Computed values

The (001) surface of beta-GaAlO3 [C2/m] (16.8 Å film) was studied in PBE+D4, where its electron affinity equals 5.75 eV.
PbCl2-type BaCl$_2$(001) (9.4 Å film) was studied in r²SCAN, where its electron affinity equals 1.16 eV.
Within PBEsol, trigonal YF$_3$(10$\bar{1}$0) [P$\bar{3}$m1] (13.6 Å film) is found to have an electron affinity of 1.75 eV.
rock-salt MgTe(001) (9.0 Å film) was studied in PBE+D3, where its electron affinity equals 4.50 eV.
beta-CuCl(10$\bar{1}$0) (6.6 Å film) was studied in r²SCAN (remark: doubtful: the cells may differ in a second way, such as a distortion that only some of them made, so their differences needn't come from the stated change), where its electron affinity equals 3.70 eV.
Within HSE06@PBE, a free-standing 2D crystal of rhombohedral BiSbTe$_3$ [R3m] (3 layers) (remark: doubtful) is found to have an electron affinity of 4.17 eV.
orthorhombic In$_2$GaNAs$_2$(100) [Imm2] (7.7 Å film) was studied in PBE+D4, where its electron affinity equals 4.08 eV.
Within revPBE, rhombohedral In$_2$GaAlSb$_4$(11$\bar{2}$0) [R3m] (4.6 Å film) is found to have an electron affinity of 3.44 eV.
Within PBE, a film with its surfaces parallel to the (0001) planes of Si$_3$N$_4$ (about 7 Å thick, with As for the outermost N) is found to have an electron affinity of 4.10 eV.
The (11-20) surface of GaAlN2 [P3m1] (9.4 Å film) was studied in HSE06@PBE, where its electron affinity equals 3.08 eV.
The (110) surface of zinc-blende InP [F-43m] (8.2 Å film) was studied in PBE+D3, where its electron affinity equals 3.80 eV. Experimentally, it has an electron affinity of 4.4 eV ((110) face, derived from the photoelectric threshold).
Within PBE+D3(BJ), a sheet of HfPtS4 [P2/m] (1 layer) (remark: doubtful: the cell's symmetry or starting geometry may have kept it from a lower structure) is found to have an electron affinity of 5.13 eV.
cubic HgTe(110) [F$\bar{4}$3m] (9.4 Å film) was studied in HSE06, where its electron affinity equals 4.22 eV. Experiment gives HgTe (F-43m) an electron affinity of 5.5 eV.
Within HSE06@PBE, monoclinic Ga$_2$S$_3$(010) [Cc] (9.8 Å film) is found to have an electron affinity of 4.13 eV.
orthorhombic SrCaSi(100) [Pnma] (8.1 Å film) was studied in HSE06, where its electron affinity equals 1.83 eV.
Within SCAN, orthorhombic CsI$_3$(010) [Pnma] (17.0 Å film) is found to have an electron affinity of 3.78 eV.